First-principles data

TaTi$_{3}$O$_{8}$ in P2/m / DFT-r2SCAN / largest local spin magnetic moment μ$_{spin}$ 0.281 μ_B
FePS3 in C2/m, +2.4% biaxial strain in the (001) plane, other dimensions held / DFT-r2SCAN (remark: not the ground state) / largest local spin magnetic moment μ$_{spin}$ 3.343 μ_B [expt.: unstrained FePS3 (monoclinic layered, C2/m): ordered moment 4.52 μB (single crystal, for Fe, 2 K, single-crystal neutron diffraction)]
RuPdEuAs$_{2}$ in P4/nmm / DFT-PBE / largest local spin magnetic moment μ$_{spin}$ 6.490 μ_B
NaCrSe2 in R-3m / DFT (LDA) / largest local spin magnetic moment μ$_{spin}$ 3.315 μ_B [expt.: ordered moment 2.3 μB (for Cr, neutron diffraction)]
Mn3Cd3O8 in C2/m, -0.75% uniaxial strain along [010] / DFT-PBEsol / largest local spin magnetic moment μ$_{spin}$ 3.594 μ_B / strain energy 0.258 meV atom⁻¹ / σ (uniaxial, tension positive) -0.736 GPa
NiCaBO$_{4}$ in Ccc2 / PBE+U / largest local spin magnetic moment μ$_{spin}$ 2.060 μ_B
Sb$_{2}$FeAlO$_{6}$ in C2/m / DFT-PBE (remark: doubtful) / largest local spin magnetic moment μ$_{spin}$ 2.164 μ_B
Ag$_{2}$ReCl$_{6}$ in R$\bar{3}$ / optB86b-vdW (remark: not the ground state) / largest local spin magnetic moment μ$_{spin}$ 2.294 μ_B